Simulation summary

As measured, PbTe (Fm-3m) has a band gap of 0.31 eV (cubic, 298 K). Within B3PW91, B1 PbTe is found to have a calculated energy band gap of 1.6 eV.
In experiments on ZnSe (F-43m), the volume is 22.76 Å³/atom (diffraction). Within MACE-MPA-0 (machine-learned potential), ZnSe (P63mc) is found to have a mean atomic volume of 24 A^3/atom.
A sheet of WMoO6 was studied in DFT-PBEsol, where its hole effective mass m_h* harmonically averaged over directions equals 1.191 m0.
NaCu3S2 (C2/m) was studied in DFT-PBEsol, where its calculated minimum direct band gap equals 0.377 eV.
CsTlCl3 (Fm-3m) was studied in DFT-PBE, where its electron effective mass equals 0.33 m0.
Within DFT-r2SCAN, CdMnSeTe (P3m1) (cell parameters taken from CdZnSeTe) is found to have a net spin moment of 1.2 μB/atom.
Within DFT-PBE, Ti2NF2Cl (Pmmm) (-2% uniaxial deformation along [010]) is found to have a density of states within about 0.2 eV of the Fermi energy of 0.441 states/eV per atom.
Within SevenNet-l3i5 (machine-learned potential), ZrTi3Si4 (Pmmm) (+1% uniaxial strain along [100]) is found to have an E_strained − E_unstrained of 0.105 meV per atom and an axial stress under uniaxial loading (tensile positive) of 0.202 GPa.
Within MS2, RbKHgO2 (I4mm) is found to have a calculated energy band gap of 2.4 eV.
Within DFT-PBE, CoNi2Si6 (P-3m1) ((0001) in-plane biaxial strain of +1.5%) (remark: doubtful) is found to have an E_strained − E_unstrained of 6.145 meV per atom.
When Pt3Mn (Pm-3m) is measured, the ordered moment is 3.72 μB (for Mn, Mn site, incompletely ordered alloy, polarized neutron diffraction). Within DFT-PBEsol, L12 Pt3Mn (↑↓↑↓ spin stacking of (111) planes) is found to have a density of states within about 0.4 eV of the Fermi energy of 1.020 states/eV per atom and a largest atomic spin magnetic moment of 3.774 μB.
ZrHfInC (P-6m2) (cell parameters taken from ZrTiInC) was studied in rev-vdW-DF2, where its density of states within about 0.2 eV of the Fermi energy equals 0.272 states/eV per atom.